Calculated properties

* double perovskite tricalcium tellurate: r2SCAN+rVV10 separation between the self-trapped electron level and the bottom of the conduction band 2.52 eV, stabilization energy due to electron self-trapping 0.98 eV, electron self-trapping energy at a metal or metalloid site 0.98 eV
* monoclinic Sc5Zr4N10 (space group C2/m): DFT (r2SCAN) density 5.25 g/cc, signed distance to the hull of all other phases (positive above) 45 meV/atom, atomization energy per atom 6.77 eV/atom, total DOS at the Fermi energy 0.12 per eV per atom
* InSn3Bi (space group P21/m), (101) surface: RPBE surface energy σ 0.16 J/m²
* rhombohedral ordered In1.5Al0.5O3 (space group R-3): hybrid DFT (HSE06) (remark: or more) smallest HSE06-calculated vertical energy difference between the electron band and the next band near the CB edge 3 eV
* AlTaO4 (space group Pbcn), neutral O vacancy, O-rich: DFT (r2SCAN) E_form 7.01 eV
* rhombohedral ordered PrTe0.5S0.5 (space group R3m): r2SCAN+rVV10 formation energy per atom -2.03 eV/atom
* orthorhombic TaWB (space group Cmcm): DFT (r2SCAN) formation energy per atom -0.41 eV/atom
* CsCl-type HfCo, spin-paired calculation: DFT (r2SCAN) atomic volume 15.3 Å3/atom [measured: HfCo (Pm-3m): volume 15.84 Å³/atom (diffraction)]
* trigonal Ni15BeSi24 (space group P3m1), (10-10)-oriented surface, spin-paired calculation: DFT (r2SCAN) surface energy σ 1.58 J/m²
* orthorhombic Y2Ir3Si5 (space group Ibam): DFT (r2SCAN) density 9.00 g/cc, signed distance to the hull of all other phases (positive above) -42 meV/atom, atomization energy per atom 6.34 eV/atom, total DOS at the Fermi energy 0.33 per eV per atom
* cubic CaSnF6 (space group Fm-3m): r2SCAN+rVV10 density 3.05 g/cc, signed distance to the hull of all other phases (positive above) 15 meV/atom, atomization energy per atom 4.71 eV/atom
* monoclinic BiRuTe (space group P21/c): r2SCAN+rVV10 modulus of rigidity (G) 71 GPa, Young's modulus 176 GPa
* triclinic Bi8OsSb3S16Br4 (space group P-1): r2SCANh (remark: the magnetic order is undecided) total magnetic moment per atom 0.00 μB/atom
* tetragonal ordered MgTe0.8S0.2 (space group I-4), V_S^0: r2SCAN+rVV10 vacancy-induced Δμ_tot 0.00 μ_B
* Ta2NbSe2S4 (space group Cmcm): vdW-DF3-opt2 theoretical band gap 0.00 eV
* monoclinic Ca2LaTaO6 (space group Pc): DFT (r2SCAN) modulus of rigidity (G) 67 GPa, Young's modulus 174 GPa